When a (11-22)-oriented surface of niobium phosphide (P-6m2, hexagonal) is calculated with r2SCAN+rVV10, the γ_surf is 2.6 J m-2.
We ran r2SCANh on delafossite CuFeO2 (R-3m) (remark: the magnetic order is undecided) and found that its magnetization M is 0.0 Bohr magnetons per atom. In experiments on it, the saturation moment per atom is 1.25 μB (delafossite, rhombohedral, powder, in a saturating field, 8 K, pulsed-field magnetization).
We ran r2SCAN+rVV10 on Bi5S8 (F-43m, cubic) and found that its density ρ is 5.60 g/cc, its energy above the convex hull of competing phases is 138 meV per atom, its crystal binding energy relative to isolated atoms is 3.17 eV atom⁻¹ and its density of states at the Fermi energy is 0.24 per eV per atom.
When a (10-12)-oriented surface of CaAs2O6 (P-31m, trigonal) (on: cation) is calculated with r2SCAN, the adsorption energy for CO bound to a cationic metal or metalloid centre is -0.38 eV, the adsorption energy for H2O bound to a cationic metal or metalloid centre is -1.15 eV and the cation-site adsorption energy of CO relative to that of H2O is 0.77 eV.